Q: What does r2SCAN+D3(BJ)-ATM give for La4Sc (R-3m) (at 2 GPa)?
A: The average volume per atom is 31.2 Å³ per atom.

Q: What does CHGNet 0.3.0 (machine-learned potential) give for tetragonal YNi2B2C (yttrium nickel borocarbide) (#139) (under biaxial strain of +1.2% in the (100) plane)?
A: The average volume per atom is 11.0 Å³ per atom.

Q: What does DFT-LDA give for cubic ordered Ba0.5Sr0.5NbO3 (#225) (at 10 gigapascals)?
A: The average volume per atom is 12.3 Å³ per atom.

Q: What does GGA-PBEsol give for tetragonal LaPtAl3 (#107)?
A: The average volume per atom is 20.0 Å³ per atom.

Q: What does TM give for orthorhombic TiWMoSi6 (#42)?
A: The average volume per atom is 13.4 Å³ per atom.

Task: estimate the PET-OMAD-S (machine-learned potential) result for orthorhombic Ti3Nb3Si4 (#38).
Answer: average volume per atom 15.2 Å³ per atom

Task: estimate the mBEEF result for monoclinic LiSn2I5 (#5) ([100] axis strained uniaxially by +2%).
Answer: average volume per atom 42.8 Å³ per atom

Task: estimate the optB88-vdW result for LaRu2Ga3 (P6/mmm).
Answer: average volume per atom 18.5 Å³ per atom

Q: What does DFT-LDA give for orthorhombic ordered In0.75Al0.25As (#25)?
A: The average volume per atom is 26.4 Å³ per atom.

Q: What does rigid-ion Morse (force field) give for monoclinic Ca2Si3O8 (#12) (remark: doubtful: it relaxed to a cell whose proportions differ from the given one's by over 8%)?
A: The average volume per atom is 11.4 Å³ per atom.

Q: What does DFT-LDA give for orthorhombic CdBe4S2Se3 (#44) ([010] axis strained uniaxially by +3%)?
A: The average volume per atom is 17.5 Å³ per atom.

Task: estimate the MACE-MPA-0 (machine-learned potential) result for Pt2CoAl (P4/mmm).
Answer: average volume per atom 14.0 Å³ per atom

In experiments on Ti2Sn (P63/mmc), the volume is 17.81 Å³/atom (diffraction).
Q: What does PET-OMat-S (machine-learned potential) give for tetragonal Ti2Sn (#139)?
A: The average volume per atom is 18.5 Å³ per atom.

Q: What does PET-OMat-S (machine-learned potential) give for rhombohedral La2IrAg (#160)?
A: The average volume per atom is 29.5 Å³ per atom.

Q: What does PET-OMat-S (machine-learned potential) give for YAlN2 (P3m1) (-1.5% uniaxial strain along [1-100])?
A: The average volume per atom is 14.4 Å³ per atom.

Task: estimate the DFT-LDA result for orthorhombic ZrCoZn (#63).
Answer: average volume per atom 14.5 Å³ per atom

Task: estimate the r²SCAN result for tetragonal ordered Sc0.25In0.25Al0.5N (#115).
Answer: average volume per atom 12.6 Å³ per atom

Q: What does SevenNet-0 (machine-learned potential) give for TiTaMo6 (Amm2)?
A: The average volume per atom is 16.2 Å³ per atom.

Q: What does GGA-PBEsol give for Zr4RuCu (Cmmm) (-1% biaxial strain in the (100) plane)?
A: The average volume per atom is 18.4 Å³ per atom.

Q: What does HSE give for Cs2TiBr5I (I4mm) (+0.5% biaxial strain in the (110) plane)?
A: The average volume per atom is 38.5 Å³ per atom.

Q: What does r²SCAN give for tetragonal LiCuIn2Te4 (#82)?
A: The average volume per atom is 31.7 Å³ per atom.

Task: estimate the r2SCAN+rVV10 result for RuOI2 (Immm).
Answer: average volume per atom 24.3 Å³ per atom

Task: estimate the r²SCAN result for tetragonal TaCu2 (#139).
Answer: average volume per atom 13.7 Å³ per atom

Q: What does SCAN give for trigonal Mg2ZnO3 (#156) (at 12 gigapascals)?
A: The average volume per atom is 10.3 Å³ per atom.

Task: estimate the GGA-PBEsol result for monoclinic PbZn3TeSSe2 (#8).
Answer: average volume per atom 25.1 Å³ per atom

Q: What does r²SCAN give for orthorhombic Ba2PdO4 (#65)?
A: The average volume per atom is 19.4 Å³ per atom.

Q: What does MS1 give for tetragonal HfAu4 (#87) ([001] axis strained uniaxially by +1%)?
A: The average volume per atom is 17.3 Å³ per atom.

Measurements on unstrained AlSb (F-43m) find a volume of 28.86 Å³/atom (diffraction).
Q: What does DFT-LDA give for hexagonal AlSb (aluminum antimonide) (#194) (under biaxial strain of -1% in the (0001) plane)?
A: The average volume per atom is 22.6 Å³ per atom.

Task: estimate the r²SCAN result for rhombohedral ordered Ga0.5Al0.5As0.5Sb0.5 (#160) (under biaxial strain of -2% in the (0001) plane).
Answer: average volume per atom 25.3 Å³ per atom

Task: estimate the SG4 result for MgAg2SiTe4 (I-42m) (-3% biaxial strain in the (100) plane).
Answer: average volume per atom 29.7 Å³ per atom

Task: estimate the DFT-LDA result for stannite Cu2HgGeTe4 (#121).
Answer: average volume per atom 27.7 Å³ per atom

Q: What does HSE give for orthorhombic ordered Hg0.75Zn0.25S0.5Se0.5 (#35)?
A: The average volume per atom is 26.1 Å³ per atom.